DFT results

HSE06 run on VGaO₃(0 1 0) (Cmcm, #63), 12.1 Å film (remark: not the ground state; doubtful: the cells may be in different spin or electronic states, so their differences needn't come from the stated change) finished: computed band gap = 2.86 eV
HSE06 run on AuAg5 (P-62m), (10-10) surface, 17.1 Å film finished: computed band gap = 0.00 eV
LDA run on Tl₂SeBr₆(1 0 1) (I4/m, #87), 11.8 Å film finished: computed band gap = 1.90 eV
GGA-PBEsol run on BaCu₂Al(112̄0) (R3̄m, #166), 12.8 Å film finished: computed band gap = 0.00 eV
GGA-PBEsol run on FePt₄(1 1 0) (I4/m, #87), 8.7 Å film finished: computed band gap = 0.00 eV
HISS run on CuCdAlS₃ (Cm, #8) finished: computed band gap = 2.49 eV
HSE06 run on MgZn₂O₃(112̄0) (P3̄m1, #164), 9.0 Å film finished: computed band gap = 2.32 eV; vs observed: MgZn2O3 (alloy, P63mc): band gap 3.99 eV (film, optical transmission)
LDA run on Sc₂Zr₂Ag(1 1 0) (I4/mmm, #139), 4.5 Å film finished: computed band gap = 0.00 eV
LDA run on Sn4S5 (I4/m), (001) surface, 5.5 Å film finished: computed band gap = 0.00 eV
HSE12s+SOC run on PtGaGe(1 1 0) (F4̄3m, #216), 8.4 Å film finished: computed band gap = 0.00 eV
HSE06 run on Rb₂RhCo₂S₄(1 1 0) (Fmmm, #69), 4.9 Å film finished: computed band gap = 1.36 eV
GGA-PBEsol run on ZrTaC2 (C2/m), (010) surface, 8.0 Å film finished: computed band gap = 0.00 eV
HSEsol run on Ir2Pt, (010) film, about 12 Å thick, with Rh for the outermost Ir finished: computed band gap = 0.00 eV
GGA-PBEsol run on Ba2Au6AgZn (C2/m), (010) surface, 10.3 Å film finished: computed band gap = 0.00 eV
EV93 run on LaPdGeN(1 0 0) (P4/nmm, #129), 7.9 Å film finished: computed band gap = 0.00 eV
HSE06 run on Y8Cu3Au3Zn2 (I4/mmm) finished: computed band gap = 0.00 eV
r²SCAN run on ordered Mg₀.₅Cd₀.₅Te(0 1 0) (Cm, #8), 6.9 Å film finished: computed band gap = 2.44 eV
MS1 run on PdZrMoSe₆ (Cm, #8), nanosheet, 1 layer finished: computed band gap = 0.00 eV
rev-vdW-DF2 run on La₃Cu₂Zn(1 1 0) (P4/mmm, #123), 10.3 Å film finished: computed band gap = 0.00 eV
GGA-PBEsol run on CdAs2 (P41212), (001) surface, 5.1 Å film finished: computed band gap = 1.17 eV; vs observed: bulk CdAs2 (I4122): band gap 1.0 eV (approximate value, crystalline)
HSE06 run on Mn₂Fe₂Co(0 1 0) (Fmmm, #69), 5.9 Å film finished: computed band gap = 0.00 eV
r²SCAN run on TiNb2C (P63/mmc), (10-10) surface, 5.3 Å film finished: computed band gap = 0.00 eV
HISS run on ScRh6Ga5 (Cmmm) finished: computed band gap = 0.00 eV
GGA-PBEsol run on CuGeAsS(112̄0) (R3m, #160), 9.6 Å film (remark: doubtful: the gap is so narrow that the bands may be crossed or inverted) finished: computed band gap = 0.07 eV
GGA-PBEsol run on Pd₆Sn₂Si (P6̄2m, #189) finished: computed band gap = 0.00 eV
HSE06 run on CoCuAl2 (Fm-3m), (110) surface, 4.1 Å film finished: computed band gap = 0.00 eV
HISS run on ordered Mg₀.₈Zn₀.₂In(1 0 1) (P4/mmm, #123), 6.3 Å film finished: computed band gap = 0.00 eV
HSE06 run on Nb₅W₄Al(1 0 1) (P4/mmm, #123), 9.5 Å film finished: computed band gap = 0.00 eV
r²SCAN run on Hf₃N₂ (R3̄c, #167) finished: computed band gap = 0.00 eV
GGA-PBEsol run on BaOsFeO₆(112̄0) (P312, #149), 10.2 Å film (remark: doubtful) finished: computed band gap = 0.21 eV
GGA-PBEsol run on ordered Mo₀.₅W₀.₅Ni₂Si₃ (Pm, #6) finished: computed band gap = 0.00 eV
BEEF-vdW run on NbVMo₃ (Cmcm, #63) finished: computed band gap = 0.00 eV